[r²SCAN+rVV10] Br5Li2Tl (Cm): energy of formation = -1.07 eV/atom
[r2SCAN] CGe2V4 (Pbam): energy of formation = -0.47 eV/atom
[r2SCAN] N2O3Ti3 (Cmcm): energy of formation = -2.60 eV/atom
[r2SCAN] Cu5Sn2Te7 (C2): energy of formation = -0.18 eV/atom
[r2SCAN] Ti3Ta2MoB4 (P2/m): energy of formation = -0.74 eV/atom
[r²SCAN+rVV10] As2BiS4 (P1): energy of formation = -0.18 eV/atom
[r²SCANh] Zn16Al16O15N16S (Cm): energy of formation = -1.66 eV/atom
[HSE06] Ag3PS4 (silver thiophosphate) (Pmn21): energy of formation = -0.28 eV/atom
[r2SCAN] Ga2LaNi (Cmmm): energy of formation = -0.67 eV/atom
[r2SCAN] Sr2SiS4 (P21/m): energy of formation = -1.82 eV/atom
[r2SCAN] AsCrO3ScSr2 (P4/nmm): energy of formation = -2.58 eV/atom
[r2SCAN] CoNi8 (P-3m1): energy of formation = 0.00 eV/atom
[r2SCAN] CeTiGe (P4/nmm): energy of formation = -0.70 eV/atom
[r²SCAN+rVV10] Bi3O2Sr7 (I4/mmm): energy of formation = -1.72 eV/atom
[HSEsol] As32Hg8Mg7Si16Sn (I-4): energy of formation = -0.20 eV/atom
[r²SCAN+rVV10] scheelite zirconium germanate: energy of formation = -2.88 eV/atom
[r2SCAN] C8CuZr12 (R-3m): energy of formation = -0.76 eV/atom
[r2SCAN] La3RuTl (P63/m): energy of formation = -0.46 eV/atom
[HSE06] pyrochlore cadmium pyroantimonate: energy of formation = -1.37 eV/atom
[r²SCAN+rVV10] Ag2BeSnTe4 (I-4): energy of formation = -0.21 eV/atom
[r2SCAN] Ba3Ca4Mg3O24Si6Sr2 (P3): energy of formation = -3.26 eV/atom
[r²SCAN+U] Ga8LuO24V7 (P-3m1): energy of formation = -2.40 eV/atom
[r²SCANh] BiSb3Se6 (P21/m): energy of formation = -0.29 eV/atom
[r²SCAN+rVV10] Ge2HgSb4Zn (I-4): energy of formation = 0.04 eV/atom
[r²SCANh] calcite-type iron borate: energy of formation = -2.21 eV/atom
[r²SCANh] hexagonal sodium antimonide: energy of formation = -0.59 eV/atom; vs measured: formation enthalpy -200 kJ/mol (298 K, thermochemical tables)
[r2SCAN] Ir2Ti (I41/amd): energy of formation = -0.85 eV/atom
[r2SCAN] Sn7SiO16 (Immm): energy of formation = -1.94 eV/atom
[r2SCAN] Ge5Te6 (R-3m): energy of formation = -0.02 eV/atom
[r²SCAN+rVV10] Bi3Pb5 (I4/mcm): energy of formation = 0.02 eV/atom
[r²SCAN+rVV10] BrIrLu (P-3m1): energy of formation = -1.30 eV/atom
[r2SCAN] Cu2Ga2HfZr (P-6m2): energy of formation = -0.49 eV/atom